{"compound": "Cd3PbF8", "space_group": "Pm-3m", "method": "DFT-PBE", "CBM effective mass [m_0]": 1.80}
{"compound": "half-Heusler SnAuSc", "space_group": "F-43m, #216", "measured": "volume 22.04 Å³/atom (diffraction)", "method": "DFT-r2SCAN", "cell volume per atom [Å³ per atom]": 22.5}
{"compound": "α-quartz SiO2", "space_group": "P3121, #152", "measured": "thermal conductivity 7.7 W/(m K) (quartz), thermal conductivity 7.2 W/(m K) (in the basal plane, 295 K, lock-in micro-thermography), thermal conductivity 9.2 W/(m K) (quartz, single crystal, along c, 298 K)", "method": "DFT-PBEsol", "remark": "doubtful", "isotropic average of the lattice thermal conductivity tensor at 300 K [W/m-K]": 5.047, "lattice contribution to the thermal conductivity normal to the c axis at 300 K [W/m-K]": 4.014, "c-axis phonon thermal conductivity κph at T = 300 K [W/m-K]": 7.113, "lattice thermal conductivity (κxx + κyy + κzz)/3 at 300 K with one isotope per element [W/m-K]": 5.057}
{"compound": "Al3Sr2BaGe3H3", "space_group": "R3, #146", "method": "PET-OMAD-S (machine-learned potential)", "S-wave velocity of the polycrystalline material [km/s]": 2.873, "θD from elastic constants [K]": 351.5}
{"compound": "Pd2Cd3", "space_group": "P-3m1", "method": "rev-vdW-DF2", "lowest optical phonon frequency at Γ (imaginary shown as negative) [cm⁻¹]": 83.12}
{"compound": "AlYN2", "space_group": "P3m1, #156", "method": "DFT-r2SCAN", "CBM effective mass [m_0]": 0.26}
{"compound": "rhombohedral LaOF", "space_group": "R-3m", "method": "HSE06@PBE", "calculated smallest direct gap [eV]": 6.583}
{"compound": "HgMgSeTe", "space_group": "R3m, #160", "method": "PET-OMAD-S (machine-learned potential)", "bulk modulus B0 [GPa]": 41}